[DFT (r2SCAN)] Li5Cr2H13 (#12): calculated density = 1.67 g cm⁻³, atomisation energy per atom = 2.49 eV per atom
[DFT (r2SCAN)] ScNbGe (#139): calculated density = 6.17 g cm⁻³, decomposition energy (negative if stable) = 20 meV atom⁻¹, atomisation energy per atom = 5.48 eV per atom, DOS(EF) = 0.75 per eV per atom
[r2SCAN+rVV10] CsTlBr4 (cesium tetrabromothallate(III)) (#88): calculated density = 4.48 g cm⁻³, decomposition energy (negative if stable) = 35 meV atom⁻¹, atomisation energy per atom = 2.60 eV per atom
[DFT (r2SCAN)] CaCuGa (#62): upper edge of the occupied d band = -2.60 eV
[DFT (r2SCAN)] Ce2Rh3Ge5 (#72) (remark: the magnetic order is undecided): maximum local magnetic moment = 0.87 Bohr magnetons, magnetisation μ0M = 0.02 T, abs(P(EF)) = 9 %, FM stabilisation energy against the most favourable competing order = -4 meV per magnetic atom [expt.: ordered moment = 0.31 μB (for Ce, at 1.6 K, by neutron diffraction, on a polycrystal)]
[r2SCAN+rVV10] TbIn4Te5 (#156) (remark: 4f moments left out): net magnetic moment μ = 0.00 Bohr magnetons per atom
[DFT (PBEsol)] ScMgPdCu (P4/nmm): calculated density = 6.09 g cm⁻³, DOS(EF) = 0.55 per eV per atom
[a learned potential, on a structure that the potential relaxed and DFT didn't] LiBe3NbN4 (#160): volume after relaxation with a machine-learning interatomic potential instead of DFT = 9.64 Å^3/atom, energy of formation ΔEf from a machine-learned interatomic potential at the geometry optimized with that potential rather than DFT = -0.876 eV per atom, MLIP energy above competing phases (MLIP-relaxed structure, no DFT relaxation) = 251 meV atom⁻¹
[r2SCAN+rVV10] K2OsTaO6 (#74): formation energy per atom = -2.17 eV per atom
[DFT (r2SCAN)] Tl2Hg3S4 (#15): electronic contribution to the dielectric constant from r2SCAN = 8.34
[DFT (r2SCAN)] Cs3LuSb2 (Ibam): formation energy per atom = -0.80 eV per atom
[r2SCAN+rVV10] BaTb2NiO5 (#71): formation energy per atom = -3.14 eV per atom